crystal & space group & theory & volume [Å³/atom] & experiment \\
\hline
tetragonal PtS & - & r²SCAN & 18.7 & volume = 18.36 Å³/atom (diffraction) \\
Sn3Sr2O8 & P63mc, hexagonal & r²SCAN & 15.5 & - \\
Ba2BO3Br & P-3m1, trigonal & r²SCAN & 21.0 & - \\
ZnZr2 & I4/mmm, tetragonal & r²SCAN & 20.4 & - \\
InCdAgS3 & Cc, monoclinic & r2SCAN+rVV10 & 24.6 & - \\
NiYO3 & Pnma, orthorhombic & r²SCAN & 10.5 & - \\
La3PI3 & I4132, cubic & r2SCAN+rVV10 & 34.6 & volume = 34.27 Å³/atom (diffraction) \\
Fe4NaB4 & P42/n, tetragonal & r²SCAN & 10.3 & - \\